Calculated properties

Within r2SCAN+SOC, trigonal In4NAs3 (space group P3m1, trigonal) is found to have a volume of 25 Å^3/atom.

NbRu2Fe (space group P4/mmm) was studied in r²SCAN, where its N(E) within ~0.2 eV of EF equals 0.460 states/eV per atom, its average Fermi velocity equals 4.020 10⁵ m/s, its degree of spin polarisation around EF equals -21.53 %, its VRH shear modulus G equals 101.8 GPa, its Young's modulus (Voigt–Reuss–Hill average) equals 266.5 GPa and its second-order elastic constant C11 equals 365.1 GPa.

Within HSE06, tetragonal AlLa2O2 (space group I4/mmm, tetragonal) is found to have a N(E) within ~0.2 eV of EF of 0.692 states/eV per atom.

BaCu2O2 (space group I41/amd) was studied in r²SCAN, where its calculated minimum direct energy gap equals 1.653 eV.

Within TM, monoclinic Al2HfF8 (space group C2/m, monoclinic) (-1% biaxial strain in the (010) plane) is found to have a calculated E_gap of 2.8 eV.

Within PBEsol, trigonal U3O8 (uranium(V,VI) oxide) (space group P-31m, trigonal) (+5.4% shear strain between [1-100] and [11-20]) is found to have a net magnetization of 0.2 μB/atom.

Within rVV10, monoclinic C2H4Sb4 (space group P21/c, monoclinic) (+1% biaxial strain in the (010) plane) is found to have a volume of 19 Å^3/atom.

Mo2ZnN (space group P63/mmc) was studied in r²SCAN, where its incompressibility equals 235 GPa.

Measurements on Co (P63/mmc) find a saturation moment per atom of 1.73 μB (bulk value). Within AM05, α-cobalt metal (space group P63/mmc, hexagonal) (spins 90° spiral) is found to have a net magnetization of 0.0 μB/atom.

Within PBEsol, HfTiFe3P2 (space group R3m) is found to have a volume of 12 Å^3/atom.

In experiments on AgAlO2 (R-3m), the optical gap is 3.6 eV (powder, diffuse reflectance). delafossite AgAlO2 (space group R-3m) was studied in HSE06, where its calculated E_gap equals 2.9 eV.

Within SevenNet-0 (machine-learned potential), PbHg3STe3 (space group R3m) (remark: without LO-TO splitting) is found to have a highest phonon wavenumber at q = 0 (without LO–TO splitting) of 214 cm^-1.

orthorhombic NiMo3W2 (space group Pmmm, orthorhombic) was studied in r2SCAN+rVV10, where its N(E) within ~0.2 eV of EF equals 0.987 states/eV per atom.

Within r²SCAN, orthorhombic LaMnO3 (lanthanum manganese oxide) (space group Imma, orthorhombic) is found to have a net magnetization of 0.8 μB/atom.

Within HSE06, monoclinic SnCa2Sr4GeSe8 (space group C2/m, monoclinic) is found to have a calculated E_gap of 2.3 eV.

triclinic Ag6Au2Mn (space group P-1, triclinic) was studied in PBEsol+SOC, where its N(E) within ~0.2 eV of EF equals 0.349 states/eV per atom, its maximum spin magnetic moment on a single atom equals 3.952 μB and its max. abs. orbital moment on a single atom equals 0.014 μB.

Within PBEsol, orthorhombic Cd3STe2 (space group Imm2, orthorhombic) is found to have a conduction-band effective mass of 0.06 m_0.

trigonal Sn4TeS7 (space group P3m1, trigonal) (-1.5% biaxial strain in the (0001) plane) was studied in r2SCAN+D3(BJ), where its a equals 7.318 Å, its unit-cell edge length c equals 6.222 Å, its crystallographic density Dx equals 4.758 g/cm^3, its mean distance to the closest neighbouring atom equals 2.588 Å, its minimum first-shell distance around Te equals 2.839 Å and its distance from tellurium to the furthest atom in its first coordination sphere equals 2.839 Å.

Within BEEF-vdW, VO (space group I-4m2) (remark: doubtful: the average over energy may be far from the value at the Fermi level itself, and can even change the other way) is found to have a N(E) within ~0.4 eV of EF of 0.502 states/eV per atom.

Within r²SCAN, rhombohedral Co4Sb4SeS3 (space group R3, rhombohedral) is found to have a conduction-band effective mass of 2.69 m_0.

orthorhombic RhSbTe (space group Pmn21, orthorhombic) was studied in LAK, where its N(E) within ~0.2 eV of EF equals 0.129 states/eV per atom.

Within HSE06, tetragonal AgBGeSe4 (space group I-4, tetragonal) is found to have a calculated minimum direct energy gap of 2.518 eV and a median optical excitation energy of 5.668 eV.

Within HSE06+D3, triclinic C7H9NO2Se (space group P1, triclinic) (+2.4% uniaxial strain along [001]) is found to have a calculated E_gap of 5.2 eV.

monoclinic C14H24N2NiO15P4 (space group C2/c, monoclinic) (at 1.5 GPa) was studied in PBEsol+SOC, where its maximum spin magnetic moment on a single atom equals 1.549 μB and its max. abs. orbital moment on a single atom equals 0.120 μB.